Computed values

crystal	symmetry	case	method	remark	result	experimental value
cubic germanium monotelluride	Fm-3m	-	LDA	-	shear modulus (Hill average) 48.98 GPa; Young's modulus (Hill average) 115.3 GPa; elastic constant C11 183.0 GPa; elastic constant C12 -2.07 GPa; elastic constant C44 31.07 GPa	GeTe (R3m): shear modulus 20 GPa (resonant ultrasound spectroscopy at room temperature); GeTe (rhombohedral, R3m): Young's modulus 58.5 GPa (ceramic, 300 K, derived from ultrasonic sound velocities)
Pt4Ni2Ge3	Amm2	+1% uniaxial strain along [001]	PBEsol	-	lattice constant a 3.229 Å; lattice constant b 11.73 Å; lattice constant c 6.786 Å; density 14.41 g/cm³; mean distance to the nearest neighbour 2.450 Å; shortest distance from Ge to its first shell of neighbours 2.374 Å	-
WMoO4	P-6m2	+1% biaxial strain in the (0001) plane	HSEsol	-	theoretical band gap 0.84 eV	-
MgCdZnO3	P1	P1 order with 53% unlike pairs	SevenNet-l3i5 (machine-learned potential)	-	volume 13.8 Å³ per atom	-
MgZn2O3	P-3m1	at 12 GPa	PBE	without LO-TO splitting	top optical phonon 587 cm⁻¹	-
MoWO6	P4mm	+1.2% biaxial strain in the (110) plane	PBEsol	doubtful: the cells may differ in a second way, such as a distortion that only some of them made, so their differences needn't come from the stated change	hole mass (harmonic mean over directions) 3.146 m_e; energy relative to the unstrained cell 3.966 meV/atom	-
iron phosphorus trisulfide	C2/m	+2.25% biaxial strain in the (001) plane, other dimensions held	HSEsol	-	largest spin moment on one atom 3.585 μB	unstrained FePS3 (monoclinic layered, C2/m): ordered moment 4.52 μB (single crystal, for Fe, 2 K, single-crystal neutron diffraction)
CuCdZn2O4	Pm	-	MACE-MPA-0 (machine-learned potential)	-	volume 13.3 Å³ per atom	-
CsCdP3O6	R3	-	PBEsol	-	energy of formation -1.78 eV per atom	-
PdPtNi6	Pmm2	-	EAM (force field)	-	volume 11.7 Å³ per atom	-
CrW2CN2	Amm2	+1% uniaxial strain along [100]	r²SCAN	-	density of states within about 0.2 eV of the Fermi level 0.484 states/eV per atom; energy relative to the unstrained cell 2.614 meV/atom; uniaxial stress, positive in tension 8.786 GPa	-
ErYInCd	F-43m	-	PBEsol	-	net moment 0.62 μB per atom	-
PdPt2Te3	Cmc2_1	-1% biaxial strain in the (001) plane	PBE	-	longest distance from Pd to its first shell of neighbours 2.884 Å; strain normal to the (001) plane 1.101 %	-
Ge2Si	Fm-3m	on the lattice of Ni2Si	PET-OMat-S (machine-learned potential)	-	lowest optical phonon at the zone centre (negative if imaginary) 282.4 cm⁻¹	-
Sn2GeSi	P-4m2	-	MACE-MPA-0 (machine-learned potential)	-	lowest optical phonon at the zone centre (negative if imaginary) 66.59 cm⁻¹	-
Al8As7Sb	Pmm2	-	PET-OMat-S (machine-learned potential)	without LO-TO splitting	top optical phonon 376 cm⁻¹	-
CoPSe3	R-3	at 4 GPa	r2SCAN+rVV10	-	density of states within about 0.2 eV of the Fermi level 0.375 states/eV per atom	-
Pt2SSe3	P1	-	optB88-vdW	doubtful: it relaxed to a cell whose proportions differ from the given one's by over 8%	density of states within about 0.4 eV of the Fermi level 0.179 states/eV per atom; energy relative to the Pm order 0.313 meV/atom	-
Mg2ZnO3	P3m1	+0.8% biaxial strain in the (0001) plane	LDA	-	lattice constant a 3.265 Å; lattice constant c 14.98 Å; density 3.890 g/cm³; mean distance to the nearest neighbour 1.957 Å; shortest distance from O to its first shell of neighbours 1.948 Å; longest distance from O to its first shell of neighbours 1.981 Å	-
In3GaP4	P-43m	-	PBEsol	-	lattice constant a 5.762 Å; density 4.670 g/cm³; mean distance to the nearest neighbour 2.441 Å	-
Co2Al13Sn	Amm2	-	PBE	-	volume 16.1 Å³ per atom	-
InGa3P3As	Amm2	-	PBE	-	energy of formation -0.35 eV per atom	-
HfCrC2	R-3m	-	MACE-MPA-0 (machine-learned potential)	-	energy of formation -0.40 eV per atom	-
Si4GeC3	P-43m	-	PBE	-	volume 13.0 Å³ per atom	-
HfSTe	-	sheet	PBE	doubtful	electron affinity 4.62 eV	-
manganese(II) telluride	Cmcm	+2.4% uniaxial strain along [010]	LDA	-	net moment 0.00 μB per atom	-
InGaB2N4	P3m1	-	PBEsol	-	mean electron mass 0.31 electron masses	-
VTa2NbC4	Pmm2	-0.75% uniaxial strain along [100]	r2SCAN+rVV10	-	volume 10.6 Å³ per atom	-
tetrataenite (NiFe)	-	+3% biaxial strain in the (100) plane	BLYP	-	volume 12.3 Å³ per atom	unstrained NiFe (P4/mmm): volume 11.49 Å³/atom (diffraction)
Li2FeSiO4	Pmn21	-	PBE+U	-	lattice constant a 6.335 Å; lattice constant b 5.387 Å; lattice constant c 5.003 Å	a = 6.278, b = 5.351, c = 4.972 Å (diffraction, on the paper's own axes)
BaCaSn2O6	Fm-3m	on the lattice of BaCaTi2O6	MACE-MPA-0 (machine-learned potential)	-	longitudinal speed of sound in a polycrystal 7.812 km/s; transverse speed of sound in a polycrystal 4.235 km/s; elastic Debye temperature 606.8 K	-
HfPtSe4	P2/m	+1.5% uniaxial strain along [001]	MACE-MPA-0+D3(BJ) (machine-learned potential)	-	energy relative to the unstrained cell 0.846 meV/atom; uniaxial stress, positive in tension 0.806 GPa	-